crystal; space group; theory; volume [Å³ per atom]; observed
Bi4MgO9; P2/c; DFT-r2SCAN; 14.2; -
YbIrSi; Pnma; DFT-r2SCAN; 17.4; volume = 17.10 Å³/atom (diffraction)